DFT results

Q: What does r2SCAN give for CdZnGeSe$_4$ in I-4, No. 82 (uniaxial strain ε = +2.4% along [100])?
A: The volume is 25.8 Å³/atom.

Q: What does r2SCAN give for 4H-ZnS in P6$_3$mc, No. 186 (uniaxial strain ε = +1.6% along [0001])?
A: The volume is 19.7 Å³/atom.
Experiment gives unstrained ZnS (4-layer polytype, P63mc) a volume of 19.81 Å³/atom (diffraction).

Task: estimate the r2SCAN+D3(BJ) result for Ti3Te2 in I4/mmm.
Answer: volume 21.5 Å³/atom

Q: What does BLYP give for Ba$_2$LaTaSe$_6$ in R-3, No. 148?
A: The volume is 33.1 Å³/atom.

Q: What does PET-OMAD-S (machine-learned potential) give for In2Al3As3P2 in R3m (at 3 GPa)?
A: The volume is 22.9 Å³/atom.

Task: estimate the LDA result for KCaScF$_6$ in P-6, No. 174.
Answer: volume 11.5 Å³/atom

Task: estimate the r2SCAN+rVV10 result for RuCo$_5$ in Cmmm, No. 65.
Answer: volume 11.4 Å³/atom

Task: estimate the optB88-vdW result for CsSrSb in P4/nmm.
Answer: volume 47.0 Å³/atom

Task: estimate the CAM-B3LYP result for Cs2Pb2I2Cl3Br in Amm2.
Answer: volume 41.7 Å³/atom

Q: What does r2SCAN give for Zr$_3$TeSe$_2$ in R32, No. 155?
A: The volume is 21.6 Å³/atom.

Q: What does PBEsol give for Sc2AlGaN4 in C2/m (+1.2% biaxial strain in the (001) plane)?
A: The volume is 10.1 Å³/atom.

Task: estimate the PBEsol result for Zr$_2$N$_2$Se in P6$_3$/mmc, No. 194 ((0001)-plane biaxial strain: +1%).
Answer: volume 15.1 Å³/atom

Q: What does HSE06 give for HfTaNb in Imma, No. 74?
A: The volume is 19.9 Å³/atom.

Q: What does PBEsol give for InGa4PAs4 in R3m (at 3 GPa)?
A: The volume is 22.3 Å³/atom.

Q: What does HSE12s+SOC give for TaPd$_5$ in Cmmm, No. 65 ((010)-plane biaxial strain: +0.8%)?
A: The volume is 15.2 Å³/atom.

Task: estimate the r2SCAN+D3(BJ) result for AlBAs2 in P-4m2.
Answer: volume 17.8 Å³/atom

Task: estimate the PBEsol result for SrMg$_2$Al$_2$ in I4/mmm, No. 139.
Answer: volume 24.9 Å³/atom

Q: What does r2SCAN give for ordered Sr$_{0.5}$Ca$_{0.5}$RuP in Imma, No. 74?
A: The volume is 23.0 Å³/atom.

Q: What does PBEsol give for ordered In$_{0.25}$Ga$_{0.75}$Sb in R3m, No. 160?
A: The volume is 30.0 Å³/atom.

Q: What does SOGGA give for stannite Cu2HgSnTe4?
A: The volume is 29.1 Å³/atom.

Task: estimate the PBEsol result for Ag2CdSnSeSTe2 in Cm.
Answer: volume 28.9 Å³/atom

Task: estimate the HSE06 result for ordered Zn$_{0.5}$Hg$_{0.5}$Se$_{0.25}$Te$_{0.75}$ in P3m1, No. 156 ((10-10)-plane biaxial strain: -1.6%).
Answer: volume 30.1 Å³/atom

Task: estimate the SevenNet-0 (machine-learned potential) result for ordered Ga$_{0.75}$Al$_{0.25}$P in P-4m2, No. 115 ((001)-plane biaxial strain: +0.75%).
Answer: volume 21.0 Å³/atom

Task: estimate the MACE-MPA-0 (machine-learned potential) result for Pd$_7$Sn in Fm-3m, No. 225.
Answer: volume 16.1 Å³/atom

Task: estimate the HSE06 result for ZnGeAs$_2$ in C2, No. 5.
Answer: volume 22.7 Å³/atom
In experiments on ZnGeAs2 (I-42d), the volume is 22.40 Å³/atom (diffraction).

Task: estimate the PET-MAD-S 1.6 (machine-learned potential) result for ordered AgMg$_{0.5}$Hg$_{0.5}$F$_3$ in R-3, No. 148.
Answer: volume 13.8 Å³/atom

Q: What does r2SCANh give for In$_3$Al$_3$NP$_5$ in P3m1, No. 156 (uniaxial strain ε = +0.5% along [1-100])?
A: The volume is 21.2 Å³/atom.

Q: What does PBEsol give for ordered CsMn$_2$Se$_{1.5}$S$_{0.5}$ in Amm2, No. 38 (remark: not the ground state)?
A: The volume is 20.3 Å³/atom.

Q: What does r2SCAN give for ordered Ba$_{0.5}$Sr$_{0.5}$ScTe$_3$ in Cm, No. 8?
A: The volume is 37.9 Å³/atom.

Task: estimate the r2SCAN result for TaS in R-3m.
Answer: volume 15.6 Å³/atom

Q: What does Stillinger-Weber (force field) give for ordered Zn$_{0.25}$Hg$_{0.75}$S in Amm2, No. 38?
A: The volume is 25.9 Å³/atom.

Q: What does optB88-vdW give for ordered Mg$_{0.75}$Cd$_{0.25}$ in Pm-3m, No. 221?
A: The volume is 21.8 Å³/atom.